First-principles data

## wolframite-type MgMoO4 (space group P2/c), Ga substituting for Mo, 1 in 4
rMS-RPBEl results
computed widest band gap in the vicinity of the Fermi level: 1.528 eV
computed occupied-unoccupied gap: 0.000 eV
expt.: undoped MgMoO4 (C2/m): band gap 4.97 eV (single crystal, optical absorption edge)

## CsBeCl₃(110) slab (space group C2/m), 20.9 Å slab
HSE12 results
ionization potential: 7.7 eV

## AgGa2S3I (space group Cm)
HSE06 hybrid DFT results
computed widest band gap in the vicinity of the Fermi level: 2.097 eV
computed occupied-unoccupied gap: 2.097 eV

## Sc₄HfAl₂(101̄1) slab (space group R3̄m), 8.2 Å slab
r2SCAN+SOC results
work function: 2.9 eV

## Ti₃AgTe₆(112̄0) slab (space group R3̄), 13.1 Å slab
DFT (PBEsol) results
surface energy σ: 0.5 J/m^2

## TiMnO₄ (space group P2/c)
r2SCAN+rVV10 results
remark: not the ground state
formation enthalpy: -2.7 eV/atom

## TiNbWAl (space group F4̄3m), neutral W-on-Nb antisite (W_Nb), supercell size: 32 atoms
DFT (PBEsol) results
near-Fermi-level density of states (DOS, window half-width ≈ 0.4 eV): 0.762 states/eV per atom

## La₂NSeF(010) slab (space group C2/m), 8.1 Å slab
HSE06 hybrid DFT results
computed direct band gap: 2.631 eV

## SrAl₄O₇ (space group C2/c), substitutional Sb impurity at the Al site (Sb_Al) (site 2 of 2), site fraction 1/16
MACE-MPA-0 (machine-learned potential) results
substitution energy: 5.4 eV

## Hf3Ti2S2Se8 (space group P3m1), neutral Hf vacancy (site 3 of 3), 45-atom cell, from the pure elements
rVV10 results
E_f: 6.6 eV

## RuCoCu2Al6 (space group P3m1), (11-20) surface, 4.1 Å film
r2SCAN meta-GGA results
near-Fermi-level density of states (DOS, window half-width ≈ 0.2 eV): 0.659 states/eV per atom

## InVCGe (space group R3m)
rev-vdW-DF2 results
average volume per atom: 16 Å³ per atom

## SnGeO₄(001) slab (space group Pmmm), 9.8 Å slab
mTASK results
computed electronic band gap: 2.4 eV

## mullite-type Bi₂Al₄O₉, substitutional Zr impurity at the Bi site (Zr_Bi), site fraction 1/4
DD-r2SCANH results
computed widest band gap in the vicinity of the Fermi level: 3.305 eV
computed occupied-unoccupied gap: 1.509 eV
total spin magnetic moment of the cell: 1 Bohr magnetons
maximum atom-resolved spin moment: 0.251 Bohr magnetons

## TiV₂Nb₂Cr₂ (space group C2/m)
MACE-MPA-0 (machine-learned potential) results
transverse wave speed cT in a polycrystalline solid: 2.359 km/s
Debye temperature from elastic constants: 324.3 K

## Cs₂KRhF₆(110) slab (space group Fm3̄m), 9.6 Å slab
r2SCAN meta-GGA results
surface energy σ: 0.4 J/m^2

## K2MnReF12 (space group R-3m)
r2SCAN meta-GGA results
computed electronic band gap: 0.5 eV

## CdSe (space group Fm-3m), Au substituting for Cd, 1 in 16
r2SCAN meta-GGA results
remark: doubtful: a label or description may not fit the structure that was computed
average distance from the dopant site to its 6 nearest neighbors: 2.781 Å

## Hf₂ZrPt₂Se₁₀ (space group Cm)
HSE06+D3 results
computed electronic band gap: 1.1 eV

## SrYCuSe₃ (space group P2₁/m)
r2SCAN meta-GGA results
computed widest band gap in the vicinity of the Fermi level: 0.902 eV
computed occupied-unoccupied gap: 0.902 eV

## BaGeP2 (space group I-42d), (110) surface, 10.2 Å film
HSE06 hybrid DFT results
computed electronic band gap: 1.8 eV

## Zr₃Se (space group I4̄)
DFT-LDA results
near-Fermi-level density of states (DOS, window half-width ≈ 0.4 eV): 0.839 states/eV per atom

## Y₃AuZn₂Al₂Ga (space group Amm2)
MACE-MPA-0 (machine-learned potential) results
Hill-averaged shear modulus GH: 44.57 GPa
aggregate Young's modulus Y (VRH): 112.6 GPa
frequency of the highest optical mode at Γ in the computed cell: 234.8 1/cm
mixing energy relative to Y₃AuZn₂Al₃ and Y₃AuZn₂Ga₃ in the P6̄2m structure: -0.428 meV atom⁻¹
polycrystalline Poisson's ratio ν (Hill average): 0.264
longitudinal wave velocity of the polycrystalline aggregate: 4.652 km/s

## Ru₂IrNiAl₄ (space group R3̄m), neutral Ir-on-Al antisite (Ir_Al) (8-fold site), 32-atom simulation cell, with respect to the elemental phases
PET-OMat-S (machine-learned potential) results
E_f: 2.5 eV